| formula | symmetry | case | functional | remark | result | observed |
|---|---|---|---|---|---|---|
| NaLi2CuMoSe4 | P-42m | - | PET-OMat-S (machine-learned potential) | not the ground state | average volume per atom 25 Å³ per atom | - |
| rhombohedral Nb4VC5 | #166 | - | GGA-PBEsol | - | lattice parameter a 3.111 angstrom; c-axis length 37.86 angstrom; mass density 7.578 g/cc; average nearest-neighbor distance ⟨dNN⟩ 2.184 angstrom; shortest Nb–X distance (X in the first shell) 2.208 angstrom; largest Nb–ligand distance in the first coordination shell 2.224 angstrom | - |
| monoclinic Ge4SSe2Te | #6 | - | rev-vdW-DF2 | - | directionally averaged hole effective mass (harmonic mean) 0.528 m_e | - |
| GeSi3 | P-4m2 | -1% biaxial strain in the (100) plane | GGA-PBEsol | without LO-TO splitting | highest optical phonon frequency at Γ 499 1/cm | Si0.75Ge0.25 (diamond-type random alloy, Fd-3m): highest zone-centre phonon = 502 cm⁻¹ (film, 300 K, Raman scattering) |
| Cu2OSe | P-6m2 | - | r²SCAN | - | density of states within about 0.2 eV of the Fermi energy 0.667 states/eV per atom; average Fermi velocity 2.714 10⁵ m/s | - |
| zinc-blende InAs | F-43m | -2.4% biaxial strain in the (001) plane | PET-OMAD-S+D3(BJ) (machine-learned potential) | without LO-TO splitting | highest optical phonon frequency at Γ 228 1/cm | unstrained InAs (F-43m): highest zone-centre phonon = 216.3 cm⁻¹ (Raman line scan) |
| orthorhombic Ru2NiSi6 | #71 | - | GGA-PBEsol | - | formation energy from the elements -0.4 eV atom⁻¹ | - |
| trigonal silver aluminium telluride | #164 | +3% equibiaxial strain in (0001), other strain components zero | GGA-PBE | - | wavenumber of the lowest-lying optical phonon at the Brillouin zone centre (negative if imaginary) 18.68 1/cm | - |
| monoclinic zinc metasilicate | #12 | +3% axial strain in the [010] direction | GGA-PBE | - | lattice parameter a 12.12 angstrom; lattice parameter b 2.937 angstrom; c-axis length 5.834 angstrom; mass density 4.706 g/cc; average nearest-neighbor distance ⟨dNN⟩ 1.772 angstrom; shortest Si–X distance (X in the first shell) 1.663 angstrom | unstrained ZnSiO3 (ilmenite, R-3): density = 5.253 g/cm³ (X-ray density, powder X-ray diffraction) |
| orthorhombic YSc2InN4 | #25 | -1% (001) biaxial strain | GGA-PBEsol | - | largest Y–ligand distance in the first coordination shell 2.381 angstrom; strain along the (001) plane normal 0.589 % | - |
| cubic lanthanum aluminum oxide | - | - | PBEsol+D3(BJ) | doubtful: it includes the strain energy of another functional's geometry | formation energy from the elements -3.5 eV atom⁻¹ | La2Al2O6 (R-3c): formation enthalpy = -3588 kJ/mol, or -3.7185 eV/atom (298 K) |
| hexagonal Tl3Al | #187 | under an applied pressure of 0.5 GPa | GGA-PBE | doubtful | density of states within about 0.2 eV of the Fermi energy 0.340 states/eV per atom | - |
| tetragonal ordered MgS0.5Se0.5 | #123 | -1.5% axial strain in the [110] direction | GGA-PBE | - | wavenumber of the lowest-lying optical phonon at the Brillouin zone centre (negative if imaginary) 97.78 1/cm | - |
| cubic calcium disilicide | #213 | - | GGA-PBE | - | formation energy from the elements -0.3 eV atom⁻¹ | CaSi2 (R-3m): formation enthalpy = -151.04 kJ/mol |
| CuCo2I6 | - | 2D sheet | GGA-PBE | - | work function φ 4.9 eV | - |
| trigonal ordered AlAs0.5Sb0.5 | #156 | - | GGA-PBEsol | without LO-TO splitting | highest optical phonon frequency at Γ 354 1/cm | - |